{"compound": "LiNiP", "space_group": "P4/nmm, tetragonal", "system": "in the RhNiP lattice", "method": "r2SCAN", "nearest-neighbor distance averaged over all atoms [Å]": 2.298, "average distance from the Li site to the atoms in its nearest-neighbour shell [Å]": 2.448}
{"compound": "TaNbRu", "space_group": "Fmmm, orthorhombic", "method": "r2SCAN", "density ρ [g/cc]": 12.07, "nearest-neighbor distance averaged over all atoms [Å]": 2.683, "lattice parameter a [Å]": 5.378, "lattice parameter b [Å]": 8.715, "c lattice constant [Å]": 8.805, "⟨dNN⟩ (Ru site, 10-fold coordination) [Å]": 2.687}
{"compound": "NiPtAg2O4", "space_group": "P2/m, monoclinic", "system": "-3% [010] uniaxial strain", "method": "HSE06", "largest Ni–ligand distance in the first coordination shell [Å]": 1.870, "mean lateral strain ε_lat [%]": 0.682}
{"compound": "Ga2Al5P4Sb3", "space_group": "R3m, rhombohedral", "system": "+3% isotropic strain within the (11-20) plane", "method": "PBE0+SOC", "E(ε) − E(0) [meV per atom]": 20.27, "average in-plane stress (σxx + σyy)/2 (tensile > 0) [GPa]": 4.388}
{"compound": "BaCaNb2O6", "space_group": "Fm-3m, cubic", "system": "at p = 7.5 GPa", "method": "PBEsol+DMFT", "theoretical bandgap [eV]": 0.00}
{"compound": "ZrPtNi4", "space_group": "F-43m", "system": "at 5 GPa", "method": "r2SCAN", "average volume per atom [Å3/atom]": 12.4}
{"compound": "TiV2Co6Sn3", "space_group": "Immm, orthorhombic", "system": "at p = 8 GPa", "method": "PBEsol", "average volume per atom [Å3/atom]": 12.7}
{"compound": "Na4H2O2BrCl", "space_group": "Pm, monoclinic", "system": "-1% [010] uniaxial strain", "method": "PET-OMat-S (machine-learned potential)", "E(ε) − E(0) [meV per atom]": 0.300, "tension-positive uniaxial stress [GPa]": -0.581}
{"compound": "Ba2GeSe4", "space_group": "Ama2, orthorhombic", "method": "PBEsol", "average volume per atom [Å3/atom]": 31.3, "experimental value": "Ba2GeSe4 (P21/m): volume = 30.72 Å³/atom (diffraction)"}
{"compound": "ZrTa2Nb3", "space_group": "P4/mmm, tetragonal", "method": "r2SCAN", "remark": "doubtful", "phonon-limited in-plane resistivity ρab at 300 K [μΩ cm]": 41.63, "e-ph resistivity at 300 K (I ∥ c) [μΩ cm]": 83.85, "e-ph coupling constant": 1.849, "electron mean free path (EMFP) at 300 K [nm]": 1.316}
{"compound": "GaAlWO6", "space_group": "P-31c, trigonal", "system": "in the InAlWO6 lattice", "method": "HSE06", "theoretical Eg^dir [eV]": 3.796}
{"compound": "ZrIrZnIn", "space_group": "F-43m", "method": "AM05", "theoretical bandgap [eV]": 0.00}
{"compound": "TaC", "space_group": "P-62m, hexagonal", "method": "HSE06", "average volume per atom [Å3/atom]": 12.0, "experimental value": "TaC (Fm-3m): volume = 11.04 Å³/atom (diffraction)"}
{"compound": "Ga2AlAs3", "space_group": "I-4m2, tetragonal", "system": "at p = 1.5 GPa", "method": "HSE06", "theoretical bandgap [eV]": 1.91}
{"compound": "BaMg2O3", "space_group": "Immm", "system": "at 2 GPa", "method": "rMS-RPBEl", "theoretical Eg^dir [eV]": 3.701}
{"compound": "SrCaS2O8", "space_group": "P-3m1, trigonal", "method": "r2SCAN+rVV10", "theoretical bandgap [eV]": 5.83}